DFT results

formula & symmetry & system & method & remark & result & measured \\
\hline
alpha-trigermanium tetranitride & - & +3% equibiaxial strain in (11-20) & GGA-PBEsol & - & unit-cell parameter a 8.373 Å; lattice parameter c 6.130 Å; density 5.021 g/cm^3; mean nearest-neighbour distance 1.853 Å; min. N–1NN distance 1.842 Å; longest N–X distance (X = first-shell neighbor) 1.883 Å & unstrained Ge3N4 (α, P31c): a = 8.202, c = 5.941 Å, density 5.25 g/cm³ \\
monoclinic Mg4PdZn & #12 & - & GGA-PBE & - & volume per atom 18.7 Å³ per atom & - \\
orthorhombic ordered Cd0.25Mg0.25Zn0.5Te & #25 & +4.5% uniaxial strain parallel to [010] & HSE06@PBE & - & calculated E_gap 1.69 eV & - \\
SnGe3Se4 & Pm & +2.25% shear strain between [010] and [001] & rev-vdW-DF2 & - & mean nearest-neighbour distance 2.614 Å; min. Se–1NN distance 2.562 Å; longest Se–X distance (X = first-shell neighbor) 2.801 Å & - \\
tetragonal BaSr2Sn3O9 & #123 & +0.8% uniaxial strain parallel to [110] & r²SCAN & - & volume per atom 13.7 Å³ per atom & - \\
tetragonal SrTi2SnS6 & #123 & at 4 GPa & MACE-MPA-0 (machine-learned potential) & - & volume per atom 20.5 Å³ per atom & - \\
orthorhombic ordered MnIrSn0.5Si0.5 & #31 & -1% equibiaxial strain in (001) & GGA-PBE & - & unit-cell parameter a 4.023 Å; b-axis lattice constant 6.096 Å; lattice parameter c 7.659 Å; density 11.33 g/cm^3; mean nearest-neighbour distance 2.519 Å; min. Sn–1NN distance 2.592 Å & - \\
tetragonal CaAl2HfO6 & #121 & - & mBJ & - & conduction-band effective mass 1.09 m0 & - \\
tetragonal ordered KTa0.5Nb0.5O3 & #123 & - & GGA-PBE & doubtful: it includes the strain energy of another functional's geometry & E_f -2.57 eV/atom & - \\
hexagonal Mg2PH & #187 & at 6 GPa & HSE & - & calculated E_gap 1.93 eV & - \\
trigonal Be3CS & #156 & - & PET-MAD-S 1.6+D3(BJ) (machine-learned potential) & doubtful: it relaxed to a cell whose proportions differ from the given one's by over 8% & E_f -0.18 eV/atom & - \\
monoclinic MgTiO3 (magnesium titanium trioxide) & #8 & - & r²SCAN & - & calculated smallest direct gap 3.046 eV & MgTiO3 (geikielite, R-3): band gap 3.7 eV \\
TaSe4 & P4/mcc & - & GGA-PBE & - & frequency of the lowest Γ-point optical mode (negative values denote imaginary frequencies) 90.12 cm⁻¹ & - \\
Ba3ZrNbSnO9 & Amm2 & - & MACE-MPA-0 (machine-learned potential) & - & G_VRH 79.62 GPa; Hill-averaged Young's modulus 195.5 GPa & - \\
tetragonal CdPb3SeTe3 & #123 & - & PET-OMat-S (machine-learned potential) & without LO-TO splitting & highest optical phonon frequency at Γ 86 cm⁻¹ & - \\
calcite-type manganous carbonate & - & -1.5% equibiaxial strain in (10-10) & SCAN & - & largest local magnetic moment (spin contribution) 4.551 μ_B & unstrained MnCO3 (calcite, R-3c): ordered moment 5 μB (for Mn) \\
tetragonal La3FeAl2O9 & #123 & +0.8% equibiaxial strain in (001) & PET-OMat-S (machine-learned potential) & - & volume per atom 11.4 Å³ per atom & - \\
InGa3Al2N6 & Cm & -1.5% biaxial strain in the (001) plane & GGA-PBE & - & longest In–X distance (X = first-shell neighbor) 2.163 Å; strain perpendicular to the (001) plane 0.751 % & - \\
TiMo2S6 & - & sheet & GFN1-xTB (tight binding) & - & calculated E_gap 0.00 eV & - \\
trigonal ordered In0.5Ga0.5N & #156 & - & GW (G₀W₀@PBE) & - & calculated E_gap 0.97 eV & In0.5Ga0.5N (alloy, wurtzite, P63mc): band gap 1.75 eV (film, 295 K, optical absorption) \\
orthorhombic Zr2TiVSi4 & #25 & at 6 GPa & LAK & - & DOS near EF (about ±0.2 eV) 0.435 states/eV per atom & - \\
ZrC & P63mc & on the lattice of SnC & r²SCAN & - & calculated smallest direct gap 1.127 eV & - \\
Ti2WMoC4 & C2/m & +1% biaxial strain in the (001) plane & r²SCAN & - & longest Ti–X distance (X = first-shell neighbor) 2.184 Å; strain perpendicular to the (001) plane -0.504 % & - \\
monoclinic CaHBO3 & #14 & +2% equibiaxial strain in (001) & GGA-PBE & - & conduction-band effective mass 0.52 m0 & - \\